{"compound": "HfTiO4", "space_group": "Pmma", "system": "(100) surface, 3.9 Å film", "method": "DFT-PBEsol", "ionization potential [eV]": 7.12}
{"compound": "ordered Hg0.5Zn0.5O", "space_group": "Cmmm", "method": "DFT-PBE", "a [Å]": 8.061, "lattice parameter b [Å]": 9.301, "unit-cell edge length c [Å]": 3.398, "theoretical density [g/cm³]": 7.768, "mean NN distance [Å]": 2.065, "shortest interatomic distance [Å]": 1.985}
{"compound": "Co4HfZrSi4", "space_group": "C2/m", "method": "DFT (r2SCAN)", "E_f [eV/atom]": -0.73}
{"compound": "cubic inverse perovskite Ca3SiO", "lab value": "Ca3SiO (Pnma): volume 20.98 Å³/atom (diffraction)", "method": "MACE-MPA-0 (machine-learned potential)", "volume [Å3/atom]": 21.7}
{"compound": "B1 yttrium nitride", "system": "(001) slab, 4.9 Å film", "lab value": "bulk YN (Fm-3m): smallest direct gap 1.45 eV (powder, optical absorption edge)", "method": "RPBE", "calculated lowest direct bandgap [eV]": 0.655}
{"compound": "In2Ga2S2TeSe", "space_group": "P31m", "system": "neutral Te-on-In antisite (Te_{In}) (next to 1 In, 2 Se and 1 Te), 24-atom cell", "method": "PBEsol+D3", "remark": "doubtful", "net spin magnetisation per cell [μ_B]": 0.001, "largest local magnetic moment (spin contribution) [μ_B]": 0.000}
{"compound": "InGa2As3", "space_group": "Cmc2_1", "system": "(010) slab, 10.6 Å film", "method": "HSE06@PBE", "calculated lowest direct bandgap [eV]": 1.447}
{"compound": "In3Ga2AlN6", "space_group": "Cm", "system": "S replacing N (S_{N}) (next to 3 Ga and 1 In), 1 in 18", "method": "SevenNet-l3i5 (machine-learned potential)", "substitution energy E_sub [eV]": 0.04}